rev-vdW-DF2 gives a free-standing 2D crystal of SnBiSbTe4 (space group R3m, no. 160) (2 layers) an average distance from each atom to its closest neighbor of 3.095 Å, a distance between the outermost atomic planes of 25.17 Å and a mean layer spacing of 13.97 Å.
r²SCAN predicts that a slab cut parallel to the (001) plane of WGeSi (about 12 Å thick ({110} on the underlying tetragonal axes)) has a density of states N(E) averaged over approximately EF ± 0.2 eV of 0.561 states/eV per atom.
r²SCAN gives a neutral C antisite on the N site (C_N) (site 2 of 2) in Hf4CN3 (space group Cmmm, no. 65) (32-atom cell) a density of states N(E) averaged over approximately EF ± 0.4 eV of 0.246 states/eV per atom.
DFT-LDA predicts that a neutral He interstitial (He_i) in ordered NbW0.5Mo0.5Se4 (space group Pmm2, no. 25) (24-atom cell, from the pure elements) (remark: doubtful: it includes the strain energy of another functional's geometry) has an energy of formation of 0.4 eV.
GGA-PBEsol predicts that a Hf-on-Ta substitution (Hf_Ta) in tantalum niobium vanadium nitride TaNbVN3 (space group P3m1, no. 156) (1 in 4) (remark: doubtful) has a density of states N(E) averaged over approximately EF ± 0.4 eV of 0.236 states/eV per atom.
GGA-PBEsol predicts that a neutral Mg-site vacancy (V_Mg) in perovskite potassium magnesium trifluoride (40-atom cell, from the pure elements) has an energy of formation of 12.9 eV.
r²SCAN gives Sn substituting for Ti (next to 1 C and 5 N) in Hf3Ti3C2N4 (space group Cm) (1 in 9) a density of states N(E) averaged over approximately EF ± 0.4 eV of 0.289 states/eV per atom.
HSEsol predicts that a S-on-Se substitution (S_Se) in SnGe2SeTe2 (space group P3m1, no. 156) (1 in 4) has a theoretical largest gap near EF of 0.438 eV and a theoretical E_gap (HOMO-LUMO) of 0.438 eV.
r2SCAN+D3(BJ)-ATM+SOC gives an As-on-Si substitution (As_Si) (next to 1 Nb, 5 Pt and 2 Si) in niobium platinum silicide NbPt2Si3 (space group Pmc2_1, no. 26) (1 in 12) (remark: doubtful: it includes the strain energy of another functional's geometry) a substitution energy E_sub of 0.6 eV.
GGA-PBEsol predicts that a slab cut parallel to the (101) plane of calcium cobalt arsenide CaCo2As2 (about 7 Å thick (on the ordered crystal's own axes), with Si for the outermost As) has a theoretical band gap of 0.0 eV.
r2SCAN+D3(BJ) gives brucite MgH2O2 (space group P-3m1) a formation enthalpy of -1.9 eV per atom. As measured, MgH2O2 (P-3m1) has a formation enthalpy of -924.66 kJ/mol (brucite, 298.15 K).
DFT-LDA predicts that ordered Hf0.5Zr0.5S0.5Se1.5 (space group Pm, no. 6) has a theoretical lowest direct bandgap of 0.402 eV.
GGA-PBE gives the potassium silver copper oxide KAgCu6O4 (space group R-3m, no. 166) a direction-averaged hole mass mh (harmonic mean) of 0.897 m_e.
PET-MAD-S 1.6 (machine-learned potential) predicts that NaCl-type silver(I) iodide has a formation enthalpy of -0.4 eV per atom. When AgI (phase not stated) is measured, the formation enthalpy is -61.84 kJ/mol, or -0.3205 eV/atom (298 K).
GGA-PBE predicts that the (010) surface of Ni2PI (space group Cm) (7.4 Å film) has a density of states N(E) averaged over approximately EF ± 0.2 eV of 0.557 states/eV per atom.
LAK predicts that diamond-cubic germanium (space group Fd-3m, no. 227) has a theoretical band gap of 0.2 eV.
PET-MAD-S 1.6+D3(BJ) (machine-learned potential) gives ordered Bi2Se1.5Te1.5 (space group C2/m, no. 12) a formation enthalpy of -0.4 eV per atom.
r²SCAN predicts that a Mn-on-Zn substitution (Mn_Zn) (site 2 of 3) in ordered Mg0.25Zn0.75O (space group Cm, no. 8) (1 in 12) (remark: doubtful) has a theoretical largest gap near EF of 0.425 eV. Measurements on Mg0.25Zn0.75O (alloy, wurtzite, P63mc) find a band gap of 3.8 eV (film, 300 K, optical absorption).
vdW-DF-cx predicts that a neutral Nb-site vacancy (V_Nb) in Nb2AlC MAX phase (32-atom cell) has a density of states N(E) averaged over approximately EF ± 0.4 eV of 0.404 states/eV per atom.
SevenNet-0+D3(BJ) (machine-learned potential) gives ordered BiSI0.25Cl0.75 (space group Pm, no. 6) a B0 of 23 GPa.
PBE+D4 gives a neutral Zn self-interstitial (Zn_i) in ordered Cd0.25Zn0.75O (space group P3m1, no. 156) (32-atom cell) a theoretical E_gap (HOMO-LUMO) of 0.040 eV.
PET-OMat-S (machine-learned potential) gives Fe4MnPdPt2Ni8 (space group Fmm2, no. 42) a G_Hill of 79.79 GPa, a VRH Young's modulus of 202.9 GPa, a highest Gamma-point phonon wavenumber of the calculated cell of 270.5 cm^-1, an energy relative to the composition-weighted average of Fe2PdPtNi4 and Fe2MnPtNi4 in their Pmm2 forms of 1.219 meV/atom, a Poisson's ratio (Voigt–Reuss–Hill average) of 0.272 and a longitudinal wave velocity of the polycrystalline aggregate of 4.904 km/s.
optB88-vdW gives the cubic potassium antimonide (110) surface (14.5 Å film) (remark: doubtful: it includes the strain energy of another functional's geometry) a surface energy per unit area of 0.4 J m⁻².
GGA-PBEsol gives a neutral Al-site vacancy (V_Al) in intermetallic Re2Al (space group I4/mmm, no. 139) (27-atom cell) an avg. 1NN radial relaxation around the defect (+ outward, − inward) of -0.013 Å and a maximum change in position of a host atom of 0.068 Å.